Simulation summary

Calculations on ordered Cd0.2Hg0.8Te (space group No. 44) with r2SCAN yield a formation energy per atom of -0.3 eV atom⁻¹.
With PBEsol, we obtain for ZrMoCS (space group P-6m2) (-0.5% biaxial strain in the (0001) plane) an a-axis length of 3.331 angstrom, a lattice constant c of 22.99 angstrom, a calculated density of 6.951 g/cm^3, an average distance from each atom to its closest neighbor of 2.315 angstrom, a shortest C–neighbor distance in the first coordination shell of 2.137 angstrom and a maximum first-shell C–neighbour separation r_max of 2.297 angstrom.
Calculations on GaCu2Ag3Ni2 (space group No. 47) ((001) in-plane biaxial strain of -3%) with LDA yield an electronic DOS g(EF) of 0.306 states/eV per atom.
With rev-vdW-DF2, we obtain for TaWSe4 (space group No. 187) a formation energy per atom of -0.7 eV atom⁻¹.
With PBE+U, we obtain for OsGd2C4 (space group No. 72) an a-axis length of 7.855 angstrom, a unit-cell edge length b of 9.551 angstrom and a lattice constant c of 5.363 angstrom.
With PBEsol, we obtain for In (space group No. 12) an electronic density of states near the Fermi level (within about 0.4 eV) of 0.473 states/eV per atom and a frequency of the highest optical mode at Γ in the computed cell of 124.3 cm^-1.
Calculations on ScN (space group No. 216) (using the InN cell parameters) with PBEsol yield an average distance from each atom to its closest neighbor of 2.160 angstrom and an average nearest-neighbor distance at the 4-coordinate Sc site of 2.160 angstrom.
With GW (G₀W₀@PBE), we obtain for cuprite Cu2O (+1.5% uniaxial strain parallel to [001]) a theoretical Eg^dir of 1.264 eV. Experimentally, unstrained Cu2O (cuprite, Pn-3m) has a band gap of 2.2 eV.
Calculations on NiAs-type TiTe (space group No. 194) with LDA yield a volume per atom of 20 Å³ per atom. Experimentally, TiTe (P63/mmc) has a volume of 20.34 Å³/atom (diffraction).
Calculations on MnBiS3 (space group No. 12) with LDA (remark: doubtful: it includes the strain energy of another functional's geometry) yield a formation energy per atom of -0.4 eV atom⁻¹.
With r2SCAN+rVV10, we obtain for BiAu (space group No. 123) an electronic density of states near the Fermi level (within about 0.4 eV) of 0.410 states/eV per atom and a frequency of the highest optical mode at Γ in the computed cell of 85.34 cm^-1.
With optB88-vdW, we obtain for CsLaCl4 (space group R-3m) (on the lattice of CsLuCl4) a theoretical Eg^dir of 4.266 eV.
With r2SCAN, we obtain for YAl3O6 (space group C2/m) (-3.6% biaxial strain in the (001) plane) an a-axis length of 10.29 angstrom, a unit-cell edge length b of 3.138 angstrom, a lattice constant c of 6.965 angstrom, a calculated density of 4.080 g/cm^3, an average distance from each atom to its closest neighbor of 1.804 angstrom and a shortest Y–neighbor distance in the first coordination shell of 2.199 angstrom.
Calculations on Bi2Ba2O5 (space group No. 14) ((001) in-plane biaxial strain of -1.2%) with r2SCAN yield an average electron effective mass of 0.61 m_0.
Calculations on Ga2AlP3 (space group R3) with HSE06@PBE yield a theoretical Eg^dir of 2.236 eV.
With PBE+D3(BJ), we obtain for ScB3N4 (space group No. 187) a theoretical bandgap energy of 0.0 eV.
Calculations on ordered CaW0.5Mo0.5O4 (space group No. 5) (-3.6% uniaxial strain parallel to [010]) with PBE yield a volume per atom of 14 Å³ per atom.
Calculations on AlRu2Ti (space group No. 225) (using the TiNi2Al cell parameters) with r2SCAN yield a single-crystal elastic constant C44 of 134.2 GPa, a ν (Hill average) of 0.327, a longitudinal acoustic velocity (polycrystalline average) of 7.543 km/s, an isotropic aggregate VS of 3.827 km/s and a ΘD (elastic) of 550.3 K.
Calculations on VTi2C3 (space group No. 139) with MACE-MPA-0 (machine-learned potential) yield a formation energy per atom of -0.7 eV atom⁻¹.
Calculations on ordered PtS0.2Se1.2Te0.6 (space group No. 156) with optB88-vdW (remark: doubtful: it includes the strain energy of another functional's geometry) yield a formation energy per atom of -0.3 eV atom⁻¹.
With PET-OMat-S+D3(BJ) (machine-learned potential), we obtain for MoSeTe (space group No. 160) a volume per atom of 22 Å³ per atom.
With PBE+D3, we obtain for Sb2S2Te (space group No. 139) (at 3 GPa) a volume per atom of 25 Å³ per atom.
Calculations on ordered Ge0.2Si0.8 (space group No. 12) (+1% uniaxial strain parallel to [010]) with PBE yield a maximum first-shell Si–neighbour separation r_max of 2.418 angstrom and a ⟨ε⊥⟩ of -0.199 %.
Calculations on Sn4PbSi3 (space group Pmm2) with GFN1-xTB (tight binding) yield a volume per atom of 30 Å³ per atom.